DFT results

According to PBE, Ti (Fm-3m) (uniaxially strained by +1.6% along [110]) has a calculated electronic band gap of 0.0 eV. As measured, unstrained Ti (hexagonal) has a band gap of 0 eV (a metal, no gap).

According to PBEsol, ferruccite (NaBF4) (Cmcm) (+0.5% biaxial strain in the (100) plane) has a calculated electronic band gap of 8.0 eV.

At the PBE level, theta-Al2O3 shows a calculated electronic band gap of 4.7 eV. Experiment gives it a band gap of 7.4 eV (θ).

According to PBE, LiCuTi4S8 (lithium copper titanium sulfide) (F-43m) (uniaxially strained by +2% along [111]) has a calculated electronic band gap of 0.0 eV.

According to PBE+U+D3(BJ), ordered Mg0.5Zn0.5O (P4/mmm) has a calculated electronic band gap of 1.5 eV. Experimentally, Mg0.5Zn0.5O (alloy) has a band gap of 4.5 eV (film, metastable solid solution).

At the PBEsol level, TiHf2NbSi4 (Pmmm) (+1.6% biaxial strain in the (100) plane) shows a calculated electronic band gap of 0.0 eV.

At the r2SCAN level, diamond (C) (ε_biax = -1.5% in the (001) plane, all other strains zero) shows a calculated electronic band gap of 4.2 eV. Measurements on unstrained C (diamond, Fd-3m) find a band gap of 5.5 eV (298 K).

At the HSE06 level, cubic perovskite KNbO3 (+2.25% (001) biaxial strain) shows a calculated electronic band gap of 2.6 eV.

At the PBE level, Ta4NbC5 (P-6m2) (on the lattice of Ta4NbN5) shows a calculated electronic band gap of 0.0 eV.

According to HSE06@PBE, BiGaO3 (bismuth gallium oxide) (R3c) has a calculated electronic band gap of 4.3 eV.

At the PBEsol level, NbWMo (Fmm2) (+2.4% biaxial strain in the (001) plane) shows a calculated electronic band gap of 0.0 eV.

At the LAK level, Fe2GeS4 (Fd-3m) shows a calculated electronic band gap of 0.0 eV. As measured, Fe2GeS4 (Pnma) has a band gap of 1.36 eV (direct).

At the HSE06@PBE level, berlinite AlPO4 shows a calculated electronic band gap of 7.5 eV. In the lab, AlPO4 (phase not stated) shows an optical gap of 8.1 eV.

According to PBE, Ta3NbO10 (Pmm2) (+1% biaxial strain in the (100) plane) has a calculated electronic band gap of 1.8 eV.

At the r2SCAN level, ordered Mg0.5Zn0.5GeO3 (R3) shows a calculated electronic band gap of 3.8 eV.

According to PBE0, ordered Sn0.5Ge0.25Si0.25 (R3m) has a calculated electronic band gap of 0.8 eV.

According to PBEsol, wurtzite AlSb (P63mc) (-1.5% biaxial strain in the (10-10) plane) has a calculated electronic band gap of 0.8 eV. Measurements on unstrained AlSb (F-43m) find a band gap of 1.58 eV (indirect).

At the PW91 level, ordered Cd0.5Zn0.5O (Pmc2_1) (uniaxially strained by +3% along [001]) (remark: doubtful: the gap is so narrow that the bands may be crossed or inverted) shows a calculated electronic band gap of 0.1 eV.

According to r2SCAN, ordered CrHf0.5Ti0.5N2 (P2/m) (remark: doubtful) has a calculated electronic band gap of 0.0 eV.

At the PBE+D3(BJ) level, AuSbAsCl (P3m1) (pressurized to 4 GPa) shows a calculated electronic band gap of 0.0 eV.

At the HSE06 level, rock-salt MgO (uniaxially strained by -1.5% along [110]) shows a calculated electronic band gap of 6.3 eV. When unstrained MgO (Fm-3m) is measured, the band gap is 7.7 eV (direct, optical).

According to PBE, monoclinic Li2CO3 (-1.5% (100) biaxial strain) has a calculated electronic band gap of 5.1 eV. In the lab, unstrained Li2CO3 (C2/c) shows an optical gap of 7.5 eV (roughly, between 7.1 and 7.6 eV by the onset's assumed shape, at 295 K, by reflection electron energy loss spectroscopy).

According to LDA, Ti3CN2 (C2/c) has a calculated electronic band gap of 0.0 eV.

According to LDA+SOC, WSSe (P-6m2) has a calculated electronic band gap of 0.7 eV. In the lab, WSSe (P3m1) shows an optical gap of 1.9 eV (film, 1 layer, 0 K, photoluminescence).